{"formula": "GaAl2Sb3", "sg": "Imm2", "xc": "PBEsol", "mean atomic volume [Å³/atom]": 29}
{"formula": "Co", "sg": "Fm-3m", "case": "ferromagnetic (111) sheets with alternating magnetization", "xc": "PBEsol", "DOS within ~0.4 eV of E_F [states/eV per atom]": 2.164, "maximum spin magnetic moment on a single atom [μ_B]": 0.000, "E − E(FM start) [meV per Co atom]": 128.9, "experiment": "Co (cubic close-packed (fcc), nanocrystalline, Fm-3m): ordered moment = 1.8 μB (film, 21.6 nm, for Co, 300 K, SQUID magnetometry)"}
{"formula": "Mg3ZnO4", "sg": "Cmmm", "case": "uniaxially strained by -1.6% along [010]", "xc": "PBE", "strain energy [meV/atom]": 1.587, "stress along the uniaxial loading direction (positive for tension) [GPa]": -3.204}
{"formula": "In2AlN2As", "sg": "Imm2", "xc": "PBE+D3(BJ)", "calculated E_gap [eV]": 0.0}
{"formula": "Ge2As2STe4", "sg": "R3m", "case": "(0001) plane strained biaxially by -1%", "xc": "rev-vdW-DF2", "out-of-plane strain ε_⊥ for the (0001) orientation [%]": 0.963}
{"formula": "VPt2Te6", "sg": "C2/m", "xc": "HSE06", "maximum spin magnetic moment on a single atom [μ_B]": 1.971}
{"formula": "HfWO5", "sg": "I4mm", "xc": "PBE", "remark": "doubtful", "conduction-band effective mass [mₑ]": 0.46}
{"formula": "Bi4Ti3O12", "sg": "C2/m", "case": "(001) plane strained biaxially by +1.6%", "xc": "LDA", "reciprocal of the direction-averaged inverse hole effective mass [mₑ]": 1.734}
{"formula": "Ga4P2AsSb", "sg": "R3m", "xc": "GFN1-xTB (tight binding)", "VRH shear modulus G [GPa]": 26.52, "VRH Young's modulus [GPa]": 69.63, "elastic stiffness constant C11 [GPa]": 98.97, "elastic stiffness constant C12 [GPa]": 49.84, "elastic stiffness constant C13 [GPa]": 34.97, "elastic stiffness constant C33 [GPa]": 121.1}
{"formula": "cubic BaZrO3", "sg": "Pm-3m", "case": "-1.5% biaxial strain in the (001) plane", "xc": "RPBE", "remark": "doubtful", "reciprocal of the direction-averaged inverse hole effective mass [mₑ]": 1.311}
{"formula": "HfSSe", "sg": "P3m1", "case": "uniaxial [0001] strain of +4.5%, laterally clamped", "xc": "PBE0@PBE", "calculated E_gap [eV]": 2.0}
{"formula": "Ba2TiRuO6", "sg": "Fm-3m", "case": "initial space group: Fm-3m", "xc": "r²SCAN", "net spin moment [μB per atom]": 0.2}